First-principles data

RuWMo2 (space group Fm-3m, cubic) by PET-MAD-S 1.6 (machine-learned potential) (remark: without LO-TO splitting) => highest optical phonon frequency at Γ 169 cm^-1
Sc3AlN4 (space group I4/mmm, tetragonal), ε_biax = +0.5% in the (001) plane by PBEsol => B0 213 GPa
chalcopyrite GaAlN2 by PET-OMAD-S (machine-learned potential) (remark: without LO-TO splitting) => highest optical phonon frequency at Γ 704 cm^-1
Hg3Sb2 (space group P-3m1, trigonal) by PBEsol => theoretical density 10.57 g cm⁻³, average nearest-neighbor distance 2.952 Å, unit cell dimension a 4.458 Å, cell length c 7.717 Å, average Hg-site bond length (first coordination sphere) 3.024 Å
antifluorite lithium oxide by PBEsol => lowest zone-center optical phonon frequency (negative if imaginary) 450.5 cm^-1
CdHgSe2 (space group P-4m2, tetragonal) by PBEsol => elastic stiffness c44 21.89 GPa, isotropic Poisson ratio (VRH) 0.370, longitudinal sound velocity vl (polycrystalline) 3.234 km/s, isotropic aggregate VS 1.467 km/s, elastic Debye temperature θD 161.0 K
HfZrBSi (space group P4/mmm) by r2SCAN => enthalpy of formation -0.43 eV per atom
nickeline (NiAs) (space group P63/mmc), +1% biaxial strain in the (11-20) plane by r2SCAN => density of states within about 0.2 eV of the Fermi energy 0.466 states/eV per atom, average electron speed at the Fermi level 6.436 10⁵ m/s, Drude plasma energy ħω_p averaged over directions 6.647 eV, bulk resistivity × MFP, directional mean 8.557 10⁻¹⁶ Ω m²
WC-type niobium nitride, ε_biax = -1% in the (11-20) plane by PBEsol => unit cell dimension a 2.918 Å, cell length c 2.828 Å, theoretical density 8.449 g cm⁻³, average nearest-neighbor distance 2.198 Å, shortest N–X distance (X in the first shell) 2.198 Å, maximum first-shell N–neighbour separation r_max 2.208 Å [expt.: unstrained NbN (WC type, P-6m2): a = 2.95, c = 2.772 Å (N-deficient, NbN0.80-NbN0.90); unstrained NbN (fcc, Fm-3m): density 8.4 g/cm³ (298 K)]
lithium borocarbide (LiBC) (space group P63/mmc, hexagonal), uniaxial [1-100] strain of +1% by HSE06@PBE => computed minimum direct energy gap 1.943 eV
face-centered cubic aluminum, uniaxial [001] strain of -1% by PBE => average volume per atom 16.4 Å³ per atom [expt.: unstrained Al (Fm-3m): volume 16.60 Å³/atom (diffraction)]
CsCl-type VRu by PBEsol => average volume per atom 13.1 Å³ per atom [expt.: volume 13.37 Å³/atom (diffraction)]
PtCu3 (space group P-6m2, hexagonal) by RPBE => enthalpy of formation -0.06 eV per atom [expt.: PtCu3 (Pm-3m): formation enthalpy -43.2 kJ/mol]
CsCl-type SrCd by PBEsol => electron-phonon coupling parameter 0.343, mean free path of electrons at 300 K 7.947 nm
cristobalite-type boron phosphate (space group I-4, tetragonal) by PBE (remark: without LO-TO splitting) => highest optical phonon frequency at Γ 1072 cm^-1
Hf2MoC2N (space group I4mm, tetragonal) by PBEsol => elastic stiffness c33 583.0 GPa, elastic stiffness c44 139.1 GPa, isotropic Poisson ratio (VRH) 0.239, longitudinal sound velocity vl (polycrystalline) 6.657 km/s, isotropic aggregate VS 3.899 km/s, elastic Debye temperature θD 574.7 K
germanium dioxide (GeO2) (space group Fm-3m, cubic) by PBE => E − E_rutile 668.7 meV/atom
Cu2RhPt (space group P4mm, tetragonal) by PBE => density of states within about 0.2 eV of the Fermi energy 1.224 states/eV per atom, average electron speed at the Fermi level 2.731 10⁵ m/s
TiNbC2 (space group P4/mmm, tetragonal) by PBEsol => theoretical density 6.517 g cm⁻³, average nearest-neighbor distance 2.187 Å, unit cell dimension a 3.099 Å, cell length c 4.373 Å, avg. NN distance at the Ti site (6 neighbors) 2.190 Å
hexagonal close-packed ruthenium by SCAN => density of states within about 0.2 eV of the Fermi energy 0.724 states/eV per atom, average electron speed at the Fermi level 7.223 10⁵ m/s
CuRu3 (space group P4/mmm, tetragonal) by SevenNet-l3i5 (machine-learned potential) => enthalpy of formation 0.17 eV per atom
RhPtAgAl3 (space group P4mm, tetragonal) by PET-OMat-S (machine-learned potential) (remark: without LO-TO splitting) => highest optical phonon frequency at Γ 332 cm^-1
Al2NP (space group P3m1, trigonal) by PBE (remark: without LO-TO splitting) => highest optical phonon frequency at Γ 634 cm^-1
WTaCuAl5 (space group P4/mmm) by EAM (force field) => average volume per atom 16.1 Å³ per atom
PdPt3 (space group Pm-3m) by PBEsol => average volume per atom 14.9 Å³ per atom
delafossite copper scandium oxide (space group R-3m, rhombohedral) by PET-OMat-S (machine-learned potential) => κl,avg (300 K) 22.90 W/m-K, lattice thermal conductivity κ⊥ (normal to c) at 300 K 15.82 W/m-K, c-axis κ_lat at 300 K 37.06 W/m-K, average lattice thermal conductivity of the isotopically pure crystal at 300 K 23.53 W/m-K
zinc-blende AlAs (space group F-43m), +1% uniaxial strain along [001], other dimensions held by LDA => computed bandgap energy 1.35 eV [expt.: unstrained AlAs (F-43m): band gap 2.16 eV (approximate)]
MgZnS2 (space group P-4m2) by BLYP => ΔE_mix vs. F-43m ZnS and F-43m MgS 9.642 meV/atom
KNa3F4 (space group Pm-3m, cubic) by PBEsol => theoretical density 2.639 g cm⁻³, average nearest-neighbor distance 2.437 Å, unit cell dimension a 4.875 Å, average distance between Na and its 6 nearest neighbours 2.437 Å, average distance between K and its 6 nearest neighbours 2.437 Å
CdSb2O6 (space group P-31m, trigonal) by AM05 => computed minimum direct energy gap 1.330 eV
Rb (space group Im-3m), +1.6% biaxial strain in the (001) plane by r2SCAN => density of states within about 0.2 eV of the Fermi energy 0.825 states/eV per atom, average electron speed at the Fermi level 8.181 10⁵ m/s, Drude plasma energy ħω_p averaged over directions 3.818 eV, in-plane Drude plasma frequency 3.819 eV, bare c-axis plasma frequency ωp,c 3.816 eV, bulk resistivity × MFP, directional mean 26.49 10⁻¹⁶ Ω m² [expt.: unstrained Rb (Im-3m): plasma energy 3.65 eV (from optical plasma edge, core polarisation neglected)]
HfTa2C3 (space group I4/mmm, tetragonal) by PBEsol => unit cell dimension a 3.177 Å, cell length c 13.46 Å, theoretical density 14.09 g cm⁻³, average nearest-neighbor distance 2.228 Å